Simulation summary

Ag2POF5 (space group Imm2) by HSE06 hybrid DFT (remark: without LO-TO splitting) => top zone-centre optical mode 952 cm⁻¹
HfNb3CN3 (space group Pm-3m) by r2SCAN meta-GGA (remark: without LO-TO splitting) => top zone-centre optical mode 546 cm⁻¹
BiSbSSe2 (space group P3m1), on the lattice of InSbSSe2 by rVV10 (remark: without LO-TO splitting) => top zone-centre optical mode 223 cm⁻¹
V2MoRe (space group F-43m) by DFT (PBEsol) (remark: without LO-TO splitting) => top zone-centre optical mode 305 cm⁻¹
Ga2NP (space group P3m1) by SOGGA11 (remark: without LO-TO splitting) => top zone-centre optical mode 615 cm⁻¹
L12 CrPd3 by PET-OMat-S (machine-learned potential) (remark: not the ground state; without LO-TO splitting) => top zone-centre optical mode 215 cm⁻¹
MgCd3S4 (space group C2/m), lattice fixed to that of MgCd3Se4 by PET-OMat-S (machine-learned potential) (remark: without LO-TO splitting) => top zone-centre optical mode 284 cm⁻¹
Ti2Rh2BiAs (space group P-4m2) by optB86b-vdW (remark: without LO-TO splitting) => top zone-centre optical mode 281 cm⁻¹
Ti2Fe (space group Cmcm) by r2SCAN meta-GGA (remark: without LO-TO splitting) => top zone-centre optical mode 311 cm⁻¹
RhGe2 (space group Fm-3m) by r2SCAN meta-GGA (remark: without LO-TO splitting) => top zone-centre optical mode 183 cm⁻¹
RuRh4Al5 (space group P4/m) by DFT (PBEsol) (remark: without LO-TO splitting) => top zone-centre optical mode 386 cm⁻¹
Cu2InAuSn2 (space group P-4m2) by r2SCAN meta-GGA (remark: without LO-TO splitting) => top zone-centre optical mode 183 cm⁻¹
rock salt GaN, +4.5% biaxial strain in (110), no Poisson relaxation by PET-OMat-S (machine-learned potential) (remark: without LO-TO splitting) => top zone-centre optical mode 128 cm⁻¹ [measured: unstrained GaN (F-43m): highest zone-centre phonon = 552 cm⁻¹]
PbBiO2F (space group P21/m), uniaxial [001] strain of +1.5%, laterally clamped by DFT (PBEsol) (remark: without LO-TO splitting) => top zone-centre optical mode 461 cm⁻¹
MgHg2ZnTe4 (space group P3m1), shear strain of +3.38% between the [11-20] and [0001] directions by PET-OMat-S (machine-learned potential) (remark: without LO-TO splitting) => top zone-centre optical mode 248 cm⁻¹
Ti3Cu (space group Pm-3n), on the lattice of Ti3Au by r2SCAN meta-GGA (remark: without LO-TO splitting) => top zone-centre optical mode 289 cm⁻¹
ScZrRuRh (space group F-43m) by DFT (PBEsol) (remark: without LO-TO splitting) => top zone-centre optical mode 255 cm⁻¹
MgCdZn3Te5 (space group Imm2) by r2SCAN meta-GGA (remark: without LO-TO splitting) => top zone-centre optical mode 290 cm⁻¹
Cd3Zn2STe4 (space group Imm2) by DFT (PBEsol) (remark: without LO-TO splitting) => top zone-centre optical mode 246 cm⁻¹
Gd3ScO (space group Pm-3m), +2.4% biaxial strain in the (001) plane by DFT (PBEsol) (remark: not the ground state; without LO-TO splitting) => top zone-centre optical mode 343 cm⁻¹
Mg2CdZnSe4 (space group P-4m2), -1% biaxial strain parallel to (110) by DFT (PBEsol) (remark: without LO-TO splitting) => top zone-centre optical mode 327 cm⁻¹
In5GaSe3S3 (space group P3m1) by PET-OMAD-S+D3(BJ) (machine-learned potential) (remark: without LO-TO splitting) => top zone-centre optical mode 289 cm⁻¹
Hf2TiMnAl3 (space group P6mm), +2% uniaxial strain along [11-20], other dimensions held by DFT (PBEsol) (remark: without LO-TO splitting) => top zone-centre optical mode 485 cm⁻¹
KCdF2Br (space group P4/mmm) by PET-MAD-S 1.6 (machine-learned potential) (remark: without LO-TO splitting) => top zone-centre optical mode 381 cm⁻¹